At the DFT (PBEsol) level, NaPt2Te3 (R-3m) (remark: without LO-TO splitting) shows a highest phonon wavenumber at q = 0 (without LO–TO splitting) of 189 1/cm. At the BEEF-vdW level, nickel monosilicide (NiSi) (Fm-3m) shows a formation enthalpy of 0.06 eV per atom. When NiSi (Pnma) is measured, the formation enthalpy is -85.9 kJ/mol. At the rSCAN level, w-boron nitride (ε_[11-20] = -3%, uniaxial) shows a volume per atom of 5.7 Å3/atom. In experiments on unstrained BN (F-43m), the volume is 5.91 Å³/atom (diffraction). According to HSE06+D3, Cd<sub>4</sub>Cl<sub>3</sub>FAt<sub>4</sub> (I-42m) has a calculated direct band gap of 1.512 eV. At the SevenNet-0 (machine-learned potential) level, BiMg<sub>2</sub>SbO<sub>6</sub> (R-3) shows an elastic modulus C<sub>44</sub> of 49.47 GPa, a ν (Hill average) of 0.284, a longitudinal wave speed c<sub>L</sub> in a polycrystal of 5.816 km/s, an aggregate shear-wave velocity V<sub>S</sub> of 3.195 km/s and a θ<sub>D</sub> from elastic constants of 445.2 K. At the r²SCAN+D3(BJ)-ATM level, Cs4H4Se3S (Cm) (remark: doubtful: it includes the strain energy of another functional's geometry) shows a ΔE<sub>mix</sub> vs. P21/m CsHS and P21/m CsHSe of 1.623 meV atom⁻¹. At the DFT (PBEsol) level, PbMg4SeTe4 (I4/mmm) shows a bulk modulus K of 50 GPa. At the BEEF-vdW level, Ti2NbAl9 (P-3m1) shows a longitudinal wave speed c<sub>L</sub> in a polycrystal of 7.424 km/s, an aggregate shear-wave velocity V<sub>S</sub> of 4.322 km/s and a θ<sub>D</sub> from elastic constants of 569.4 K.